When InSb2Se4Br (space group No. 12) is calculated with DFT-HSE06, the a-axis length is 21.498 Å, the b-axis lattice constant is 4.008 Å, the c-axis length is 12.514 Å and the lattice angle β is 120.49 deg. Experimentally, it has a = 20.772, b = 4.002, c = 11.939 Å (293 K, X-ray diffraction, on the paper's own axes).
We ran AM05 on bismuth tellurochloride (space group No. 186) (remark: it relaxed far from the starting structure) and found that its a-axis length is 4.251 Å and its c-axis length is 18.156 Å. Experimentally, it has a = 4.245, c = 12.399 Å (hexagonal layered low-pressure phase, single crystal, single-crystal XRD).
When chromium(III) fluoride (space group No. 167) is calculated with LAK, the a-axis length is 4.923 Å and the c-axis length is 13.366 Å. Measurements on it find a = 4.98, c = 13.22 Å (trigonal).
When bixbyite In2O3 (space group Ia-3) is calculated with DFT-PBEsol, the a-axis length is 10.159 Å. When it is measured, a = 10.14 Å (cubic).
When A15 Nb3Au is calculated with revTPSS, the a-axis length is 5.189 Å. Experiment gives it a = 5.203 Å (A15, arc-melted, annealed 1 week at 1400 C).
We ran RPBE on alpha-lithium oxide and found that its a-axis length is 4.697 Å. As measured, it has a = 4.611 Å (anti-fluorite, 298 K).
When AlB2-type MgB2 (space group P6/mmm) is calculated with DFT-HSE06, the a-axis length is 3.072 Å and the c-axis length is 3.494 Å. Measurements on it find a = 3.083, c = 3.524 Å (295 K, powder XRD).
When BaV2O5(SeO3) (space group No. 62) is calculated with r²SCANh, the a-axis length is 14.042 Å, the b-axis lattice constant is 5.348 Å and the c-axis length is 9.005 Å. Experimentally, it has a = 13.929, b = 5.379, c = 8.985 Å (296 K, diffraction, on the paper's own axes).
We ran DFT-PBEsol on Ba3Er2P4S16 (space group No. 60) and found that its a-axis length is 18.883 Å, its b-axis lattice constant is 10.169 Å and its c-axis length is 12.469 Å. In experiments on Ba3Er2P4S16 (Pbcn), a = 19.078, b = 10.241, c = 12.568 Å (293 K, diffraction, on the paper's own axes).
We ran revPBE on stibnite antimony trisulfide (remark: it relaxed far from the starting structure) and found that its a-axis length is 15.580 Å, its b-axis lattice constant is 3.888 Å and its c-axis length is 11.357 Å. As measured, it has a = 11.334 Å (powder XRD, on the paper's own axes).
We ran rev-vdW-DF2 on YCo3B2 (space group P6/mmm) and found that its a-axis length is 4.968 Å and its c-axis length is 3.017 Å. Measurements on YCo3B2 (P6/mmm) find a = 5.051, c = 3.035 Å (diffraction).
We ran PBE0 on Li2In2SiS6 (space group No. 9) and found that its a-axis length is 12.172 Å, its b-axis lattice constant is 7.095 Å, its c-axis length is 12.148 Å and its lattice angle β is 110.00 deg. Measurements on it find a = 12.074, b = 7.022, c = 12.08 Å (single crystal, 296 K, single-crystal diffraction, on the paper's own axes).
We ran rev-vdW-DF2 on alpha-calcium and found that its a-axis length is 5.456 Å. When it is measured, a = 5.588 Å (ccp, 298 K, average of several determinations).
We ran vdW-DF2 on SmBiW2O9 (space group No. 62) and found that its a-axis length is 33.281 Å, its b-axis lattice constant is 5.827 Å and its c-axis length is 4.090 Å. As measured, it has a = 32.38, b = 5.664, c = 3.996 Å (293 K, diffraction, on the paper's own axes).
When L10 PtHg is calculated with MS2, the a-axis length is 2.962 Å and the c-axis length is 3.888 Å. Experiment gives PtHg (P4/mmm) a = 2.971, c = 3.825 Å (diffraction).
When A-type cerium(III) oxide is calculated with revPBE+D3, the a-axis length is 3.816 Å and the c-axis length is 5.991 Å. As measured, Ce2O3 (P-3m1) has a = 3.89, c = 6.059 Å (hexagonal A-type).
We ran PBE+D3 on YAu2 (space group No. 139) and found that its a-axis length is 3.691 Å and its c-axis length is 8.989 Å. In experiments on YAu2 (I4/mmm), a = 3.691, c = 8.959 Å (MoSi2 type).
We ran SCAN on antifluorite sodium oxide and found that its a-axis length is 5.480 Å. In the lab, Na2O (Fm-3m) shows a = 5.55 Å (fluorite, X-ray diffraction).
When YNiAl2 (space group Cmcm) is calculated with DFT (LDA), the a-axis length is 3.978 Å, the b-axis lattice constant is 10.065 Å and the c-axis length is 6.735 Å.
We ran DFT-PBEsol on NbIr (space group P4/mmm) and found that its a-axis length is 2.840 Å and its c-axis length is 3.857 Å. In the lab, NbIr (P4/mmm) shows a = 2.85, c = 3.861 Å (diffraction).
When skutterudite iridium triantimonide is calculated with DFT-HSE06, the a-axis length is 9.276 Å. Experimentally, it has a = 9.253 Å.
When Sm2Ti2O5S2 (space group I4/mmm) is calculated with DFT-PBEsol, the a-axis length is 3.800 Å and the c-axis length is 22.849 Å. In the lab, it shows a = 3.819, c = 22.964 Å (diffraction).
We ran DFT-HSE06 on Li2MoO3(TeO3) (space group No. 14) and found that its a-axis length is 5.360 Å, its b-axis lattice constant is 13.167 Å, its c-axis length is 8.430 Å and its lattice angle β is 124.60 deg.
We ran MS2 on Heusler Co2TiGa and found that its a-axis length is 5.815 Å. Measurements on Co2TiGa (Fm-3m) find a = 5.85 Å (Heusler).